Q: What does HISS give for monoclinic PtPdSe₄ (space group #12) ((100)-plane biaxial strain: -1.5%)?
A: The mean density of states in a window of roughly ±0.2 eV centred on E_F is 0.169 states/eV per atom.

Task: estimate the DSH result for monoclinic LaYTl₂S₄ (space group #10) ((001)-plane biaxial strain: +1.6%).
Answer: theoretical lowest direct band-gap energy E_dir 2.942 eV

Task: estimate the DFT (r2SCAN) result for monoclinic SrGeP₂O₈ (space group #12) (+1% uniaxial strain parallel to [010]).
Answer: atomic volume 12.2 Å^3/atom
When unstrained SrGeP2O8 (C2/c) is measured, the volume is 12.17 Å³/atom (293 K, diffraction).

Task: estimate the DFT-LDA result for monoclinic ordered Ba₀.₅Sr₀.₅Ge₂As₂ (space group #10).
Answer: atomic volume 23.6 Å^3/atom

Task: estimate the DFT (r2SCAN) result for rhombohedral CuSiAsS (space group #160) (remark: without LO-TO splitting).
Answer: maximum zone-center phonon frequency (no LO-TO splitting) 561 cm-1

Task: estimate the PET-OMat-S (machine-learned potential) result for rhombohedral perovskite KNbO₃ (+1.5% uniaxial strain parallel to [11̄00]).
Answer: ΔE vs. the undeformed cell 0.239 meV atom⁻¹ and uniaxial stress σ (positive in tension) 0.643 GPa

Task: estimate the r2SCANh result for trigonal ordered GaP₀.₅As₀.₅ (space group #156) ((0001)-plane biaxial strain: -0.5%).
Answer: theoretical bandgap 1.86 eV
Measurements on unstrained GaP0.5As0.5 (alloy, F-43m) find a band gap of 2.0 eV (300 K).

Task: estimate the DFT (PBEsol) result for Y2ScNa3O6 (space group C2/m).
Answer: theoretical lowest direct band-gap energy E_dir 4.464 eV